Compound	Space group	System	Method	Remark	Result	lab value
PdPbBa₂O₄	I4/mmm, tetragonal	-	DFT (r2SCAN)	-	D_calc 7.725 g/cm^3; mean nearest-neighbour distance 2.289 Å; lattice parameter a 6.242 Å; c-axis length 7.197 Å; mean Ba–neighbor distance (4 nearest neighbors) 2.852 Å; mean Pb–neighbor distance (4 nearest neighbors) 2.365 Å	-
ThCr2Si2-type SrCo2Si2	I4/mmm	-	OFR2	doubtful: it includes the strain energy of another functional's geometry	E_form -0.5 eV per atom	-
Ni₇MnMg₄	P2/m, monoclinic	far pair	DFT (LDA)	-	N(E) within ~0.4 eV of EF 0.844 states/eV per atom; highest spin moment of any atom 2.794 μB	-
SnPdSe₄	C2/m, monoclinic	-	SCAN+rVV10	-	E_form -0.3 eV per atom	-
ilmenite-type SnZnO₃	-	cobalt on the zinc site (Co(Zn)), 7.14% Co	DFT (r2SCAN)	-	total spin moment per cell 3 μB; highest spin moment of any atom 2.633 μB	-
PdLiH	P4/mmm, tetragonal	neutral vacant lithium site (Va(Li)), 48-atom cell	BEEF-vdW	-	N(E) within ~0.4 eV of EF 0.138 states/eV per atom	-
Mo₆WTa₅	Immm, orthorhombic	(001) surface, 6.8 Å film	HISS	-	vacuum work function 4.8 eV	-
AuNi3Sn3	Cm	-	DFT (PBEsol)	-	volume 17 Å³/atom	-
Ta2VFe	Fm-3m	(110) surface, 6.5 Å film	HISS	-	N(E) within ~0.2 eV of EF 0.548 states/eV per atom	-
ordered LaHf₀.₅Zr₀.₅Pt	Ibam, orthorhombic	-	hybrid DFT (HSE06)	doubtful: it includes the strain energy of another functional's geometry	E_form -1.0 eV per atom	-
Ir₃Ru₃W₂	P6̄m2, hexagonal	neutral tungsten-on-ruthenium antisite defect (W(Ru)), 24-atom cell, from the pure elements	DFT (PBEsol)	-	defect formation energy 0.8 eV	-
Ni₃Co₄Ru	Pmm2, orthorhombic	-	hybrid DFT (HSE06)	doubtful: it includes the strain energy of another functional's geometry	E_form 0.0 eV per atom	-
Ba2Pd3Ga4Sn	C222	neutral Pd vacancy (5-fold site), 30-atom cell, from the pure elements	DFT (PBEsol)	-	defect formation energy 1.6 eV	-
ZrPd2Ag	P4/mmm	-	DFT (r2SCAN)	-	E_form -0.5 eV per atom	-
CaMgLaAg	P4mm	In substituting for Mg, 1 in 8	WC	-	N(E) within ~0.4 eV of EF 0.867 states/eV per atom	-
α-MoB2	P6/mmm	(11-20) surface, 7.5 Å film	r2SCAN+rVV10	-	vacuum work function 5.3 eV	-
Pt2S2SeTe	P2/m	neutral Pt-on-Te antisite, 24-atom cell, from the pure elements	r2SCAN+rVV10	-	defect formation energy 0.8 eV	-
Co₃Si	P6₃/mmc, hexagonal	silver on the silicon site (Ag(Si)), 1 in 6	AM05	doubtful: it includes the strain energy of another functional's geometry	substitutional energy 4.3 eV	-
ReW₃MoS₉Te	Cm, monoclinic	-	DFT (r2SCAN)	doubtful: it includes the strain energy of another functional's geometry	E_form -0.7 eV per atom	-
K4CdCl6	R-3c	-	DFT (r2SCAN)	-	lattice parameter a 12.12 Å; c-axis length 14.93 Å	a = 12.06, c = 14.77 Å (diffraction)
Nb3In	Pm-3n	Ti substituting for Nb, 1 in 24	DFT (r2SCAN)	-	substitutional energy -0.3 eV	-
BaZnGe	P63/mmc	(11-20) surface, 4.4 Å film	DFT (r2SCAN)	-	mean nearest-neighbour distance 2.679 Å; film thickness (nucleus to nucleus) 2.488 Å; minimum atomic pair distance r_min 2.349 Å	-
Ti₂Se₃	P3̄1c, trigonal	neutral vacant titanium site (Va(Ti)) (site 2 of 3), 40-atom cell	DFT (r2SCAN)	-	N(E) within ~0.4 eV of EF 0.622 states/eV per atom	-
Na3GaF6	R-3	-	r2SCAN-L	-	calculated maximum gap around the Fermi energy 6.573 eV; calculated energy separation between the highest filled and lowest empty states 6.573 eV	-